Simulation summary

GaAlB₂N₄ (No. 156), at a pressure of 8 GPa by rev-vdW-DF2 => volume 7.8 A^3/atom
In₂GaAlO₄ (No. 164) by PBEsol => volume 12.2 A^3/atom
cubic perovskite strontium stannate by MACE-MPA-0+D3(BJ) (machine-learned potential) => volume 13.6 A^3/atom [experiment: SrSnO3 (Pnma): volume 13.13 Å³/atom (diffraction)]
GePbCSn (No. 156) by SevenNet-l3i5 (machine-learned potential) => volume 22.8 A^3/atom
MnSnN₂ (No. 12), under biaxial strain of +2.4% in the (010) plane by MACE-MPA-0 (machine-learned potential) => volume 12.3 A^3/atom
TiWRu₂ (No. 123) by PBEsol => volume 14.3 A^3/atom
Zn₂SeTe (No. 156) by PBE+U => volume 26.2 A^3/atom
InGa₃O₆ (No. 8) by PET-OMAD-S+D3(BJ) (machine-learned potential) => volume 11.3 A^3/atom
TaTi₃Si₄ (No. 47), under biaxial strain of -0.8% in the (001) plane by PET-OMAD-S (machine-learned potential) => volume 14.4 A^3/atom
InAlAsP (No. 156) by PET-MAD-S 1.6 (machine-learned potential) => volume 24.3 A^3/atom
NiAs-type platinum monobismuthide (No. 194) by SCAN => volume 22.3 A^3/atom [experiment: volume 22.13 Å³/atom (diffraction)]
Cd4SSe2Te (Pm), +0.75% uniaxial strain along [010] by PET-MAD-S 1.6 (machine-learned potential) => volume 29.5 A^3/atom
CaZn3Te4 (Amm2) by PBE => volume 34.8 A^3/atom
Ga₃AlSbAs₃ (No. 8) by PET-OMAD-S (machine-learned potential) => volume 24.1 A^3/atom
Mn3Fe3Sn2 (P-6m2), -3% biaxial strain in the (0001) plane by MACE-MPA-0 (machine-learned potential) => volume 13.7 A^3/atom
Cu4In3AlO8 (C2/m), +0.75% biaxial strain in the (001) plane by SevenNet-l3i5 (machine-learned potential) => volume 13.3 A^3/atom